Calculations on W4Ru2CoCu in Amm2 with PBEsol+DMFT yield a calculated energy band gap of 0.0 eV.
Calculations on MgZn7O8 in P3m1 with HSE06 yield a calculated energy band gap of 2.8 eV.
With WC, we obtain for Ni7Mg in Fm-3m (+1% biaxial strain in the (001) plane) a calculated energy band gap of 0.0 eV.
Calculations on ZrSe3 in P21/m (+1.6% uniaxial strain along [001]) with LDA yield a calculated energy band gap of 0.4 eV. As measured, unstrained ZrSe3 (ZrSe3 type, P21/m) has an optical gap of 1.2 eV (optical absorption).
Calculations on PbVO2 in R-3m (moments aligned ↑↑↓↓) with r2SCAN yield a calculated energy band gap of 0.0 eV.
Calculations on hcp Mg in P63/mmc (+3% biaxial strain in the (0001) plane) with LDA yield a calculated energy band gap of 0.0 eV. Experimentally, unstrained Mg (P63/mmc) has a band gap of 0 eV (a metal, no gap).
Calculations on Ce2CaO4 in Fd-3m with sX-LDA yield a calculated energy band gap of 4.4 eV.
With HSE06, we obtain for PbGeP2 in I-42d a calculated energy band gap of 0.3 eV.
With PBEsol, we obtain for ordered Zr0.5Ti2.5S4 in Cmmm a calculated energy band gap of 0.0 eV.
With r2SCAN, we obtain for ZrTi2V6 in C2/m a calculated energy band gap of 0.0 eV.
With vdW-DF-cx, we obtain for ordered Hf0.75Zr0.25Se0.75Te1.25 in P3m1 (under 3 GPa) a calculated energy band gap of 0.0 eV.
Calculations on α-quartz GeO2 (-0.75% uniaxial strain parallel to [1-100]) with HSE06 yield a calculated energy band gap of 5.5 eV. Experiment gives unstrained GeO2 (hexagonal, quartz type, P3121) a band gap of 6.6 eV.
Calculations on Zn3Mg3S5Se in P1 (under uniaxial strain of +2.4% in the [100] direction, other dimensions fixed) with HSE06 yield a calculated energy band gap of 3.6 eV.
With HSE06+D3(BJ), we obtain for Nb2BiTe3 in P-3m1 (in the BiSb2Te3 lattice) a calculated energy band gap of 0.0 eV.
With HSE06, we obtain for Hf2Ti2In2AlGa in Pmm2 a calculated energy band gap of 0.0 eV.
Calculations on La2PdPtGa4Al8 in I4/mmm with vdW-DF3-opt1 yield a calculated energy band gap of 0.0 eV.
With LDA, we obtain for V2S3 in R-3c a calculated energy band gap of 0.0 eV.
With r2SCAN, we obtain for Ag2AuTe2 in C2/m (biaxial ε∥ = +2.4%, (010) plane) a calculated energy band gap of 0.0 eV.
With HLE17, we obtain for Sn2Ir in Fm-3m (biaxial ε∥ = +0.8%, (001) plane) a calculated energy band gap of 0.0 eV. In experiments on unstrained Sn2Ir (Fm-3m), the band gap is 0 eV (a metal, no gap).
With HSE06+D3(BJ), we obtain for NbMoS4 in Pmmn (in the MoReS4 lattice) a calculated energy band gap of 0.0 eV.
Calculations on HfZrSTeSe2 in Pm (-2.25% biaxial strain in the (100) plane) with r²SCAN+rVV10 yield a calculated energy band gap of 0.0 eV.
With SG4, we obtain for BaHgIn in P63/mmc a calculated energy band gap of 0.0 eV.
Calculations on C7H6N4Se3 in P-1 with r²SCAN+D4 yield a calculated energy band gap of 1.8 eV.
Calculations on Fe2CoMn3Ni2 in R3m (on the lattice of Fe2CoPd3Ni2) with r2SCAN yield a calculated energy band gap of 0.0 eV.
Calculations on TaSc2C2 in C2/c with HISS+SOC yield a calculated energy band gap of 0.0 eV.
With HSE06, we obtain for CaYAu2Sn2 in P-3m1 (on the lattice of CaYCu2Sn2) a calculated energy band gap of 0.0 eV.
With TPSSh, we obtain for Ge4STe3 in R3m (+1% biaxial strain in the (0001) plane) a calculated energy band gap of 0.6 eV.
With HISS, we obtain for WCrZr10 in P-1 ((001) biaxial strain, ε∥ = +1.6%, ε⊥ = 0) a calculated energy band gap of 0.0 eV.
With HISS, we obtain for NaCrHfTe4 in Cm (spins alternating (110) planes) a calculated energy band gap of 0.9 eV.
With LDA, we obtain for SiP in R-3m a calculated energy band gap of 0.0 eV. Experimentally, SiP (Cmc21) has a band gap of 1.71 eV.
With rev-vdW-DF2, we obtain for MnGeTe3 in R-3 (opposite spins on successive (10-10) layers) a calculated energy band gap of 0.0 eV.
Calculations on CuZn3O in Pm-3m with PBEsol+SOC yield a calculated energy band gap of 0.0 eV.